Calculations on cotunnite-type calcium difluoride with N12 yield a volume per atom of 12.1 A^3/atom. When CaF2 (Fm-3m) is measured, the volume is 13.58 Å³/atom (diffraction).

Calculations on the Nb_{Ti} defect in trigonal TiTa5Al2C4 (P3m1) (1 in 4) with r2SCAN yield a lattice parameter a of 3.096 Å, a lattice parameter c of 19.04 Å, an average distance from the impurity site to the 3 nearest atoms of 2.158 Å and a change in cell volume per atom of 0.131 %.

With Hartree-Fock, we obtain for 3R-molybdenum(IV) telluride a calculated energy gap of 5.07 eV. In experiments on MoTe2 (2H), the band gap is 1.0 eV (bulk, approximate value).

Calculations on cubic HfNbMn2(1 1 0) surface (Fm-3m) (8.7 Å film) with LDA yield a total magnetic moment per atom of 0.40 μB per atom.

With HSE06, we obtain for the V_{Al}^{×} defect (site 3 of 4) in orthorhombic ZrCu4Al8 (Immm) (26-atom cell) an average DOS within approximately ±0.4 eV of the Fermi level of 0.227 states/eV per atom.

With PBEsol, we obtain for the (100) surface of BaIrRhSi2 (I-4m2) (8.2 Å film) a work function Φ of 3.79 eV.

With PBEsol, we obtain for the (010) surface of GaAl2B2N5 (Imm2) (7.1 Å film) an ionization energy of 4.17 eV.

With HSE06, we obtain for monoclinic Cs3GaAs2 (C2/c) a calculated energy gap of 1.76 eV.